First-principles data

## rock-salt NaCl (space group Fm-3m)
LDA results
atomic volume: 20.5 A^3/atom
expt.: volume = 22.42 Å³/atom (295 K, diffraction)

## TaN (space group I41md)
PBEsol results
me*: 0.44 m0

## ScAlN2 (space group P3m1)
PBE0 results
theoretical lowest direct band-gap energy E_dir: 5.354 eV

## TiTaGe₂ (space group P4/mmm, #123)
LAK results
theoretical electronic band gap: 0.00 eV

## zinc-blende cadmium telluride (space group F-43m, #216), -0.5% (001) biaxial strain
PBEsol results
atomic volume: 34.2 A^3/atom
expt.: unstrained CdTe (F-43m): volume = 34.01 Å³/atom (diffraction)

## InAl2N3 (space group P3m1), +3% biaxial strain in the (0001) plane, other dimensions held
PBE+rVV10L results
theoretical lowest direct band-gap energy E_dir: 1.114 eV

## rock-salt zirconium carbide, pressurized to 4 GPa
PBEsol results
elastic constant C44: 157.8 GPa
Poisson's ratio (Hill): 0.215
speed of sound (longitudinal, polycrystalline): 8.457 km s⁻¹
vt (polycrystal): 5.093 km s⁻¹
elastic Debye temperature θD: 721.8 K
expt.: ZrC (Fm-3m) at ambient pressure: C44 = 159.3 GPa (single crystal, 298 K, carbon-deficient, ZrC0.89 to ZrC0.94), longitudinal speed of sound = 8.24 km/s (298 K), Debye temperature = 699 K (experimental value quoted from Chang); ZrC (cubic, Fm-3m) at ambient pressure: Poisson's ratio = 0.196 (polycrystal, 293 K)

## B3N2P (space group I-4m2), +1% biaxial strain in the (100) plane
PBEsol results
speed of sound (longitudinal, polycrystalline): 13.37 km s⁻¹
vt (polycrystal): 8.678 km s⁻¹
elastic Debye temperature θD: 1433 K

## tungsten (space group Im-3m, #229), +1% (111) biaxial strain
EAM (force field) results
E(ε) − E(0): 5.403 meV per atom
⟨σ∥⟩ (tension positive): 5.595 GPa

## ordered NbFeSb₀.₅As₀.₅ (space group P-4m2, #115)
PET-OMAD-S (machine-learned potential) results
atomic volume: 16.1 A^3/atom

## ZnIn₂ (space group Fm-3m, #225)
PET-OMat-S (machine-learned potential) results
speed of sound (longitudinal, polycrystalline): 2.600 km s⁻¹
vt (polycrystal): 0.961 km s⁻¹
elastic Debye temperature θD: 111.5 K

## HfSnSe4 (space group I-4)
PET-OMAD-S (machine-learned potential) results
formation energy from the elements: -0.57 eV atom⁻¹